{"formula": "CaIrPb2", "sg": "Cmcm, #63", "xc": "SG4", "N(E) within ~0.2 eV of EF [states/eV per atom]": 0.521}
{"formula": "PdCo2Sn4", "sg": "C2/m", "xc": "DFT-PBEsol", "min. optical phonon freq. at Γ (imag. as negative) [1/cm]": 94.42}
{"formula": "Ag3Al2InSe6", "sg": "I-42d, #122", "xc": "MACE-MPA-0 (machine-learned potential)", "formation energy [eV atom⁻¹]": -0.6}
{"formula": "Co7Cu5", "sg": "P3m1, #156", "case": "cell parameters taken from Ru5Co7", "xc": "DFT-PBEsol", "magnetic moment per atom [Bohr magnetons per atom]": 1.0}
{"formula": "Ag2HgSe4Si", "sg": "Pmn21, #31", "xc": "DFT-r2SCAN", "harmonic average of the effective mass of holes over crystal directions [m0]": 0.708, "median energy of optical excitations [eV]": 4.338}
{"formula": "Cu2HgS4Sn", "sg": "I-42m, #121", "case": "under 8 GPa", "xc": "DFT-r2SCAN", "atomic volume [A^3/atom]": 19}
{"formula": "Mn2N", "sg": "Pnnm, #58", "case": "(001) plane strained biaxially by +2%", "xc": "MS0", "atomic volume [A^3/atom]": 10}
{"formula": "Sc3Se2Si", "sg": "C2/m, #12", "case": "ordered, space group Immm", "xc": "DFT-r2SCAN", "atomic volume [A^3/atom]": 21}
{"formula": "Fe2PdPt", "sg": "Pmmm, #47", "xc": "PET-OMat-S (machine-learned potential)", "formation energy [eV atom⁻¹]": -0.1}
{"formula": "GePtSiTi2", "sg": "Cmmm, #65", "xc": "PET-OMat-S (machine-learned potential)", "atomic volume [A^3/atom]": 15}
{"formula": "CTe2", "sg": "Pbcn, #60", "xc": "rVV10", "remark": "doubtful", "harmonic average of the effective mass of holes over crystal directions [m0]": 0.304}
{"formula": "CoNi2Pd2", "sg": "I4mm, #107", "xc": "HSE12", "N(E) within ~0.2 eV of EF [states/eV per atom]": 0.324, "spin polarisation of the electronic states near the Fermi level [%]": -39.70, "largest local magnetic moment (spin contribution) [Bohr magnetons]": 2.337}
{"formula": "Mg3N4PbSr", "sg": "P1, #1", "case": "Cm-type order, 36% pairs of dissimilar atoms", "xc": "B1WC", "remark": "doubtful: it includes the strain energy of another functional's geometry", "energy measured from that of the Cm ordering with an unlike-pair fraction of 46% [meV atom⁻¹]": -0.021}
{"formula": "CrPt4Ni3", "sg": "I4/mmm", "case": "-3.6% uniaxial strain along [001]", "xc": "DFT-HSE06", "calculated bandgap energy [eV]": 0.0}
{"formula": "AsCa2Cu2P", "sg": "P-6m2, #187", "xc": "OFR2", "N(E) within ~0.2 eV of EF [states/eV per atom]": 0.127}
{"formula": "GeLa4Mg3", "sg": "P4/mmm, #123", "case": "(110) plane strained biaxially by +1.5%", "xc": "DFT-HSE06", "N(E) within ~0.2 eV of EF [states/eV per atom]": 0.660}
{"formula": "NNbV", "sg": "P4/nmm, #129", "xc": "BEEF-vdW", "K0 [GPa]": 257}
{"formula": "Fe2NiSn", "sg": "P4/mmm, #123", "xc": "DFT-HSE06", "min. optical phonon freq. at Γ (imag. as negative) [1/cm]": 123.0}
{"formula": "NaO6Sn2Y", "sg": "P4/mmm, #123", "xc": "HSEsol", "calculated bandgap energy [eV]": 3.3}
{"formula": "Hg3I3P", "sg": "Pm, #6", "xc": "DFT (LDA)", "harmonic average of the effective mass of holes over crystal directions [m0]": 0.178}
{"formula": "GdH3", "sg": "P63/mmc", "xc": "DFT-HSE06", "calculated bandgap energy [eV]": 0.0, "experiment": "GdH3 (P-3c1): optical gap 2.55 eV (at an unstated temperature, by optical transmission, on a film)"}
{"formula": "O2Zr", "sg": "Pnma, #62", "xc": "DFT-PBEsol", "average electron effective mass [m0]": 0.74}
{"formula": "CoMo4Ti5", "sg": "P4/mmm, #123", "xc": "AM05", "remark": "doubtful: it includes the strain energy of another functional's geometry", "formation energy [eV atom⁻¹]": -0.1}
{"formula": "MoSe6V2", "sg": "P-6m2, #187", "case": "uniaxial strain ∥ [11-20]: +1%", "xc": "rev-vdW-DF2", "magnetic moment per atom [Bohr magnetons per atom]": 0.2}